Calculated properties

[MS-B86bl] Ca3FeNb2O9 [P-3m1, no. 164], at 3 GPa (remark: doubtful: the run may have ended in a false, metastable or unconverged electronic or spin state): magnetic moment = 0.15 μB per atom
[PET-OMat-S+D3(BJ) (machine-learned potential)] Mo2SSe3 [P3m1, no. 156], +3% biaxial strain in the (0001) plane (remark: without LO-TO splitting): highest zone-center phonon = 421 cm⁻¹
[r2SCAN+D3(BJ)] C2N2O [Cmce]: electron effective mass = 0.98 electron masses
[PET-OMAD-S (machine-learned potential)] ScRhPtSn [I-4m2, no. 119], +3% biaxial strain in the (110) plane: energy relative to the unstrained cell = 25.48 meV/atom, mean in-plane stress, positive in tension = 7.966 GPa
[HSE06] MnAl2GeO6 [R3, no. 146]: magnetic moment = 0.50 μB per atom
[HSE06] Cu2ZnSiTe4 [Fmm2, no. 42]: calculated band gap = 1.04 eV; vs lab value: Cu2ZnSiTe4 (tetragonal, I-42m): band gap 1.47 eV
[evGW0@r2SCAN] RbLiAg2Se2 [C2/m, no. 12]: calculated smallest direct gap = 3.969 eV
[DD-r2SCANH] Se2S [P2_1, no. 4], at 2 GPa: calculated smallest direct gap = 1.991 eV
[r2SCAN] FrKLuAgCl6 [F-43m]: volume = 29.7 Å³ per atom
[r2SCAN] NbWRu2Rh2 [Imm2, no. 44]: volume = 15.1 Å³ per atom
[PBEsol] CsHgAlF6 [P312, no. 149] (remark: doubtful: two programs disagree under PBEsol): hole mass (harmonic mean over directions) = 6.429 m_e
[r2SCAN] CrCdO6I [P-31c]: density = 5.883 g/cm³, mean distance to the nearest neighbour = 1.947 Å, lattice constant a = 5.115 Å, lattice constant c = 9.651 Å
[r2SCAN+rVV10] FeSn2 [I4/mcm, no. 140], -2.4% biaxial strain in the (001) plane: magnetic moment = 0.61 μB per atom
[MACE-MPA-0 (machine-learned potential)] Ga2S3 [Cm], -0.8% uniaxial strain along [001]: volume = 25.1 Å³ per atom; vs lab value: unstrained Ga2S3 (Cc): volume 21.34 Å³/atom (294 K, diffraction)
[r2SCAN] MoCr2Ge [Ama2, no. 40], at 9 GPa: lattice constant a = 4.607 Å, lattice constant b = 6.584 Å, lattice constant c = 6.596 Å, density = 9.047 g/cm³, mean distance to the nearest neighbour = 2.368 Å, shortest distance from Cr to its first shell of neighbours = 2.304 Å
[PBEsol] In4NPAs2 [P-4m2, no. 115]: shear modulus (Hill average) = 29.12 GPa, Young's modulus (Hill average) = 76.78 GPa, elastic constant C11 = 118.7 GPa, elastic constant C12 = 39.49 GPa, elastic constant C13 = 56.89 GPa, elastic constant C33 = 91.15 GPa
[AM05] Sr2AgCuS2F2 [P-4m2, no. 115]: electron effective mass = 0.33 electron masses
[HSE06] Mg2V3O8 [C2/m, no. 12], -3% biaxial strain in the (001) plane: longest distance from V to its first shell of neighbours = 2.080 Å, strain normal to the (001) plane = 3.430 %
[r2SCAN] Pb3In2Zn2P4 [P-3m1, no. 164]: calculated band gap = 0.00 eV
[LDA] Cs2Rb2AuBr2Cl [P2/m, no. 10]: calculated band gap = 3.22 eV
[r2SCAN] RbZn4As3 [P4/mmm], +1% biaxial strain in the (001) plane: volume = 22.6 Å³ per atom; vs lab value: unstrained RbZn4As3 (P4/mmm): volume 22.52 Å³/atom (200 K, diffraction)
[BEEF-vdW] HfTiN [P4/nmm, no. 129]: volume = 13.8 Å³ per atom
[rVV10] C5H5Br2N [Pca21], at 3 GPa: lowest optical phonon at the zone centre (negative if imaginary) = 18.07 cm⁻¹
[r2SCAN] GaBNAs [Pmm2, no. 25]: calculated band gap = 0.00 eV
[HSE06] YScC3N6 [Cm, no. 8]: calculated band gap = 3.24 eV
[HSE06+D3] InAlS2Se [Cmc2_1, no. 36], +3% biaxial strain in the (010) plane, other dimensions held: calculated smallest direct gap = 2.513 eV, energy relative to the unstrained cell = 16.74 meV/atom, mean in-plane stress, positive in tension = 3.605 GPa
[PBEsol] HfPt8 [I4/mmm]: volume = 15.3 Å³ per atom
[B3PW91] HfZrMo4O16 [C2, no. 5], at 20 GPa: calculated smallest direct gap = 4.617 eV
[LDA] Pb2Te5 [C2/m, no. 12] (remark: doubtful: it includes the strain energy of another functional's geometry): formation energy = -0.02 eV per atom
[r2SCAN] Ca2HfNb3Ir4 [C222, no. 21], at 4 GPa: density of states within about 0.2 eV of the Fermi level = 0.348 states/eV per atom
[HSE03] Rb4SnPb3Br12 [I4/m, no. 87]: calculated band gap = 2.03 eV
[HSE06] WSSe [P-6m2], +1% biaxial strain in the (0001) plane: calculated band gap = 0.93 eV; vs lab value: WSSe (P3m1): optical gap 1.9 eV (film, 1 layer, 0 K, photoluminescence)